DFT (PBE) run on orthorhombic Ga₃AsSb₂ [Imm2], under uniaxial strain of +0.5% in the [010] direction finished: volume = 27.9 Å³/atom
DFT (PBE) run on MgLa2TiO6 [P21/c], +1% uniaxial strain along [100] finished: energy relative to the unstrained cell = 0.805 meV/atom, uniaxial stress, positive in tension = 2.119 GPa
DFT (r2SCAN) run on rhombohedral Hf₂Ti₂ZrN₅ [R3m] finished: density = 9.396 g/cm³, mean distance to the nearest neighbour = 2.197 Å, lattice constant a = 3.133 Å, lattice constant c = 38.28 Å, mean distance from the Hf site to its 6 nearest neighbours = 2.230 Å
PET-MAD-S 1.6 (machine-learned potential) run on orthorhombic NbHfGe₄ [F222] (remark: without LO-TO splitting) finished: highest zone-center phonon = 249 cm-1
DFT (LDA) run on monoclinic PbGeO₂ [Cm], external pressure of 2 GPa finished: hole mass (harmonic mean over directions) = 2.577 m_e
DFT (PBEsol) run on rutile NbO₂ finished: formation energy = -2.65 eV/atom [experimental value: formation enthalpy -797 kJ/mol (rutile type)]
PET-OMAD-S (machine-learned potential) run on hexagonal InV₄C₃ [P6₃/mmc] finished: volume = 10.8 Å³/atom
DFT (PBE) run on HfNb2N3 [P-3m1] finished: formation energy = -1.23 eV/atom
PBE+D3(BJ) run on SnMg₂Se₆Te, 2D sheet finished: calculated smallest direct gap = 1.050 eV
DFT (PBEsol) run on Cs3LuF3Br3 [R3m], at 1 GPa (remark: doubtful) finished: mean distance from the F site to its first shell of neighbours = 2.039 Å
DFT (PBE) run on trigonal NbZr₂CN₂ [P3̄m1] finished: density of states within about 0.2 eV of the Fermi level = 0.330 states/eV per atom, Drude plasma energy (mean over directions) = 5.810 eV, Drude plasma energy (in the basal plane) = 5.812 eV, Drude plasma energy (along c) = 5.806 eV, resistivity times mean free path, ρλ (mean over directions) = 10.51 10⁻¹⁶ Ω m², resistivity times mean free path, ρλ (in the basal plane) = 9.964 10⁻¹⁶ Ω m²
WC run on LaYTaNbO8 [P2] finished: electron effective mass = 2.31 m_e
PBE+D3(BJ) run on monoclinic PtHfS₄ [P2/m], -1% equibiaxial strain in (100) finished: volume = 19.6 Å³/atom
AM05 run on Co4GeSi3 [R3], -1.2% biaxial strain in the (10-10) plane finished: calculated band gap = 0.00 eV
DFT (PBEsol) run on MgPbS2 [P4/mmm] finished: shear modulus (Hill average) = 37.39 GPa, Young's modulus (Hill average) = 94.10 GPa, elastic constant C11 = 113.4 GPa, elastic constant C12 = 60.65 GPa, elastic constant C13 = 21.28 GPa, elastic constant C33 = 150.8 GPa
PET-OMat-S (machine-learned potential) run on Nb4VN5 [R-3m] finished: shear modulus (Hill average) = 92.67 GPa, Young's modulus (Hill average) = 250.1 GPa, elastic constant C11 = 396.9 GPa, elastic constant C12 = 180.9 GPa, elastic constant C13 = 245.8 GPa, elastic constant C33 = 350.1 GPa
DFT (PBE) run on tetragonal Cd₃Pb₃S₂Se₄ [P4mm] finished: volume = 26.1 Å³/atom
PET-OMat-S (machine-learned potential) run on rhombohedral Hg₃Zn₃BeS₇ [R3m] finished: lowest optical phonon at the zone centre (negative if imaginary) = 20.99 cm⁻¹
SevenNet-0+D3(BJ) (machine-learned potential) run on tetragonal SiO₂ [I4₁/amd], under uniaxial strain of -0.8% in the [100] direction (remark: without LO-TO splitting) finished: highest zone-center phonon = 929 cm-1 [experimental value: unstrained SiO2 (rutile (stishovite), P42/mnm): highest zone-centre phonon 967 cm⁻¹ (Raman scattering)]
DFT (LDA) run on CsPbBr2Cl [P4/mmm] finished: lattice constant a = 5.793 Å, lattice constant c = 5.511 Å, density = 4.807 g/cm³, mean distance to the nearest neighbour = 3.060 Å, shortest distance from Cs to its first shell of neighbours = 3.998 Å, longest distance from Cs to its first shell of neighbours = 4.096 Å
DFT (PBE) run on tetragonal Ti₂YKO₆ [P4/mmm], external pressure of 3 GPa finished: change in volume = -1.643 %
MACE-MPA-0 (machine-learned potential) run on monoclinic SnMg₂SiAs₄ [C2] finished: bulk modulus = 61 GPa
DFT (r2SCAN) run on tetragonal Cr₃P [I4̄], +1.5% equibiaxial strain in (001) (remark: doubtful: the average over energy may be far from the value at the Fermi level itself, and can even change the other way) finished: density of states within about 0.4 eV of the Fermi level = 0.942 states/eV per atom
DFT (PBE) run on trigonal ZnMgO₂ [P3m1], -2% equibiaxial strain in (0001) finished: strain normal to the (0001) plane = 1.931 %
DFT (PBEsol) run on rhombohedral Cd₅S₃Se₂ [R3m] finished: volume = 26.1 Å³/atom
hybrid DFT (HSE06) run on monoclinic TiBaO₃ [Pm], +1.5% equibiaxial strain in (001) finished: calculated smallest direct gap = 3.519 eV [experimental value: unstrained TiBaO3 (P4mm): smallest direct gap 3.05 eV (298 K, optical absorption)]
rev-vdW-DF2 run on trigonal NbWSe₂Te₂ [P3m1] finished: lattice constant a = 3.495 Å, lattice constant c = 26.96 Å, density = 8.033 g/cm³, mean distance to the nearest neighbour = 2.661 Å, shortest distance from Se to its first shell of neighbours = 2.570 Å, longest distance from Se to its first shell of neighbours = 2.618 Å
r2SCAN+rVV10 run on tetragonal Fe₂CuSr₃O₆ [P4/mmm] finished: density of states within about 0.4 eV of the Fermi level = 0.155 states/eV per atom, spin polarisation near the Fermi level = -24.36 %, largest spin moment on one atom = 3.252 μB
DFT (r2SCAN) run on tetragonal TiZrSr₂O₆ [P4/mmm] finished: density = 5.164 g/cm³, mean distance to the nearest neighbour = 2.143 Å, lattice constant a = 4.052 Å, lattice constant c = 8.036 Å, mean distance from the Sr site to its 12 nearest neighbours = 2.858 Å
LDA (VWN) run on cubic GaIn₄CuS₈ [F4̄3m] finished: calculated band gap = 0.00 eV
DFT (PBE) run on rhombohedral Co₁₀Mn₄WGe₅ [R3̄m] finished: formation energy = -0.18 eV/atom
HSE06@PBE run on tetragonal AgLuS₂ [I4₁/amd], +1.6% biaxial (100) strain at constant perpendicular cell length finished: calculated smallest direct gap = 3.459 eV